compound	symmetry	case	functional	remark	result	observed
ZnS2C2O6F6	R-3	-	r2SCAN+D3(BJ)	-	formation energy per atom -1.59 eV/atom	-
C16H22O8	P-1	-	rVV10	-	cell length b 7.539 Å; unit-cell parameter c 9.183 Å; density 1.370 g/cm³; average nearest-neighbor distance 1.152 Å	a = 7.752, b = 9.354, c = 6.814 Å (293 K, X-ray diffraction, on the paper's own axes)
ordered PtS1.5Te0.5	P-1	at p = 0.5 GPa	GGA-PBEsol	-	longest Pt–neighbour distance in the first coordination sphere 2.634 Å; volumetric strain -2.011 %	-
TiFe2Cd	P4/mmm	-	r²SCAN	doubtful: it relaxed to a cell whose proportions differ from the given one's by over 8%	stiffness matrix element C12 22.22 GPa; stiffness matrix element C13 90.40 GPa; stiffness matrix element C33 149.4 GPa; stiffness matrix element C44 74.48 GPa; highest spin moment of any atom 2.744 μB; element-resolved orbital moment for the most magnetic element 0.060 μB	-